Simulation summary

Na2CuN4O12 [P21/c] by r²SCAN -> cell volume per atom 12.7 Å³/atom
CaCO3 [P-1] by r²SCAN -> cell volume per atom 12.0 Å³/atom; vs lab value: volume = 12.03 Å³/atom (295 K, diffraction)
K2AlF5·H2O [Cmcm] by r²SCAN -> cell volume per atom 12.3 Å³/atom; vs lab value: volume = 12.71 Å³/atom (diffraction)
hexagonal perovskite Ir2ZnBa3O9 by r²SCAN -> cell volume per atom 13.6 Å³/atom
PdAgBa3O6 [R-3c] by r²SCAN -> cell volume per atom 16.0 Å³/atom
WCdBa2O6 [C2/m] by r²SCAN -> cell volume per atom 14.6 Å³/atom
MgBi4Te7 [P-3m1] by r2SCAN+rVV10 -> cell volume per atom 33.6 Å³/atom
RhF4 [Fdd2] by r²SCAN -> cell volume per atom 12.6 Å³/atom
ScAlCO [R-3m] by r²SCAN -> cell volume per atom 11.6 Å³/atom; vs lab value: volume = 11.55 Å³/atom (293 K, diffraction)
CoLiF4 [P21/c] by r2SCAN+U -> cell volume per atom 10.7 Å³/atom; vs lab value: volume = 10.61 Å³/atom (diffraction)
InSrAs [Pnma] by r2SCAN+rVV10 -> cell volume per atom 28.9 Å³/atom
Pb2(SO4)F2 [C2/c] by r²SCAN -> cell volume per atom 14.5 Å³/atom; vs lab value: volume = 14.53 Å³/atom (diffraction)
SnIn15O24 [C2] by r²SCAN -> cell volume per atom 13.2 Å³/atom
zinc-blende aluminium antimonide by r2SCAN+rVV10 -> cell volume per atom 29.2 Å³/atom; vs lab value: volume = 28.86 Å³/atom (diffraction)
K3Na4Si3BF22 [Imm2] by r²SCAN -> cell volume per atom 12.9 Å³/atom; vs lab value: volume = 13.13 Å³/atom (diffraction)
strontium trisulfide [Aea2] by r2SCAN+rVV10 -> cell volume per atom 24.6 Å³/atom
Bi2TeS5 [Cmcm] by r2SCAN+rVV10 -> cell volume per atom 30.4 Å³/atom
Li2CuAs [P63/mmc] by r²SCAN -> cell volume per atom 14.8 Å³/atom
MgSb4Te7 [P-3m1] by r2SCAN+rVV10 -> cell volume per atom 31.8 Å³/atom
Ag2GeSeS2 [Cmc21] by r²SCAN -> cell volume per atom 23.5 Å³/atom
CoTiF6 [R-3] by r2SCAN+U -> cell volume per atom 13.1 Å³/atom
Zn2CdMgS4 [I-42m] by r²SCAN -> cell volume per atom 21.7 Å³/atom
NbSiO4 [I41/amd] by r²SCAN -> cell volume per atom 10.7 Å³/atom
Al4BaO7 [C2/c] by r²SCAN -> cell volume per atom 13.8 Å³/atom